crystal & space group & system & method & remark & result & experiment \\
\hline
gamma-GaSe & - & - & DD-r²SCANH & - & theoretical direct gap E$_g$,dir 2.229 eV & band gap 2.01 eV (295 K, photoluminescence peak) \\
Hf2 Na2 O5 & C2/m & - & DFT-PBEsol & - & volume per atom 16 Å³ per atom & - \\
Ba2 Cu1 Ni1 O4 & C2/m & - & DFT-HSE06 & - & net magnetic moment μ 0.1 μB/atom & - \\
Al1 As1 H1 Na1 & P6$_3$mc & +1% [11$\bar{2}$0] uniaxial strain & MS-B86bl & - & theoretical energy gap 2.3 eV & - \\
B2 Fe3 Pd1 & Fmm2 & - & DFT-PBEsol & - & density of electronic states g(E) within roughly 0.2 eV on either side of the Fermi level 0.602 states/eV per atom; spin polarization near the Fermi level -19.07 %; maximum local spin moment 2.183 μB & - \\
Cu2 I4 Mn1 & I$\bar{4}$2m & at the lattice parameters of Cu$_2$CoI$_4$ & DFT-r2SCAN & - & largest normal-mode wavenumber at the simulation cell's Brillouin-zone center 198.2 cm⁻¹; maximum local spin moment 4.495 μB & - \\
As1 Be1 H1 Sr1 & P3m1 & - & MACE-MPA-0 (machine-learned potential) & - & bulk modulus B$_0$ 67 GPa & - \\
La1 P2 Pt2 Sr1 & P$\bar{3}$m1 & - & PET-OMAD-S (machine-learned potential) & without LO-TO splitting & maximum zone-center phonon frequency (no LO-TO splitting) 297 cm⁻¹ & - \\
Cu4 Nb1 Zn1 & F$\bar{4}$3m & - & DFT-PBEsol & - & volume per atom 13 Å³ per atom & - \\
As1 Ca1 S1 Y1 & R3m & - & DFT-r2SCAN & - & electron effective mass 0.31 m0 & - \\
In1 Y2 Zn1 & Fm$\bar{3}$m & (110) in-plane biaxial strain of +1% & r²SCAN+SOC & - & density of electronic states g(E) within roughly 0.2 eV on either side of the Fermi level 0.646 states/eV per atom; mean Fermi velocity ⟨v$_F$⟩ 3.770 10⁵ m/s; strain energy 2.058 meV atom⁻¹; mean biaxial stress (tension positive) 1.326 GPa & - \\
S1 Se1 W1 & P$\bar{3}$m1 & (0001) in-plane biaxial strain of -2.4% & GW (G₀W₀@HSE06) & - & theoretical energy gap 1.5 eV & S1 Se1 W1 (P3m1): optical gap 1.9 eV (film, 1 layer, 0 K, photoluminescence) \\